Within PBEsol, orthorhombic ZnSiN2 (space group Pna2_1) is found to have a volume of 10.3 Å³ per atom. TiMoAl6 (space group P4/mmm) (uniaxial strain ∥ [001]: +1%) was studied in LDA, where its volume equals 14.6 Å³ per atom. Ni2In3 (space group P-3m1) was studied in PBEsol, where its volume equals 17.3 Å³ per atom. As measured, it has a volume of 17.65 Å³/atom (diffraction). YSc5N6 (space group Pmmm) (-0.8% (001) biaxial strain) was studied in r²SCAN, where its longest distance from Y to its first shell of neighbours equals 2.365 Å and its strain normal to the (001) plane equals 0.383 %.